First-principles data

* ErMg (Pm-3m, #221): PBE formation energy -0.1 eV/atom
* hexagonal sodium bismuth fluoride: r2SCAN formation energy -2.7 eV/atom
* copper(I) chloride (P-3, #147): r2SCAN formation energy -0.6 eV/atom; vs observed: CuCl (zincblende, F-43m): formation enthalpy -134.7 kJ/mol (298 K)
* chalcopyrite-type LiPN₂: r2SCAN formation energy -0.9 eV/atom
* MnFeCrO₄ (Imma, #74): r2SCAN+U formation energy -2.0 eV/atom
* thallium gallium diselenide (I4/mcm, #140): HSEsol formation energy -0.6 eV/atom
* Be₂AsN₃ (Cmc2₁, #36): r2SCANh formation energy -0.7 eV/atom
* ZrNbRu₂ (Fm-3m, #225): r2SCAN formation energy -0.5 eV/atom
* lithium peroxide (Pnnm, #58): r2SCAN formation energy -1.5 eV/atom; vs observed: Li2O2 (P63/mmc): formation enthalpy -151.9 kcal/mol (298 K)
* Ni9Sn (Cmmm): r2SCAN formation energy 0.0 eV/atom
* perovskite calcium manganite (Pnma, #62): PBE formation energy -2.3 eV/atom; vs observed: formation enthalpy -1238 kJ/mol (powder)
* Ca₃Mg (Pm-3m, #221): r2SCAN formation energy 0.0 eV/atom
* Cs3Rb2Na3Br8 (Pmmm): r2SCAN+rVV10 formation energy -1.9 eV/atom
* MgFeO₃ (R3, #146): r2SCAN+U formation energy -2.0 eV/atom
* Zr₂Cu₆P₅ (R-3m, #166): r2SCAN formation energy -0.6 eV/atom
* V6BAs2 (P-62m): PBEsol formation energy -0.5 eV/atom